As measured, unstrained CsVCl3 (CsNiCl3 type, P63/mmc) has an ordered moment of 1.97 μB (for V). Within N12, CsVCl3 (#194) (+1% (0001) biaxial strain) (remark: doubtful: the run may have ended in a false, metastable or unconverged electronic or spin state) is found to have a largest local magnetic moment (spin contribution) of 1.948 μB, an energy relative to the unstrained structure of 0.185 meV/atom and a mean in-plane stress σ∥ (positive = tensile) of 0.252 GPa.

Experiment gives Nb2O5 (C2/c) at ambient pressure a volume of 11.91 Å³/atom (diffraction). Within rev-vdW-DF2, Nb2O5 (#2) (pressure: 16 GPa) is found to have a volume of 10.4 Å³/atom.